Calculated properties

CuxAg1−xAlSe2 (x = 0.375) in I-42d, random substitutional alloy; r2SCAN; V/N 23.4 A^3/atom
(GaxAs1−x)2O3 (x = 0.75) in C2/m, random substitutional alloy; r2SCAN (remark: The cell didn't keep the structure that is given, since its atoms moved up to 1.1 Å from their sites, so its values are those of a distorted form); V/N 11.4 A^3/atom
BAs0.923N0.077 in F-43m, random alloy; r2SCAN; V/N 13.1 A^3/atom
gadolinium vanadium oxide (Gd2V2O7) in Fd-3m; r²SCAN+U; V/N 11.7 A^3/atom
rock-salt zirconium carbide; r2SCAN; V/N 13.1 A^3/atom [observed: volume 12.98 Å³/atom (298 K, diffraction)]
Fe1−xCrx (x = 0.75) in Im-3m, random substitutional alloy; r2SCAN (remark: One of its two starts of the spins gave no result, and may have been far lower, so its energies are only upper limits); V/N 12.7 A^3/atom
Ag2SiO3 in P212121; r2SCAN; V/N 13.4 A^3/atom [observed: volume 13.35 Å³/atom (diffraction)]
Y14ScIn intermetallic in P4/mmm; r2SCAN; V/N 31.8 A^3/atom
silver zinc aluminum telluride (AgZn2AlTe4) in I-42m; r²SCAN+rVV10; V/N 29.2 A^3/atom
YTi0.5Cr0.5O3 in Pnma, random alloy; r²SCAN+U; V/N 11.3 A^3/atom
(VxNb1−x)2O5 (x = 0.75) in C2/c, random substitutional alloy; r2SCAN; V/N 10.7 A^3/atom
Gd2SnRuO7 in Fd-3m, random substitutional alloy; r2SCAN; V/N 12.6 A^3/atom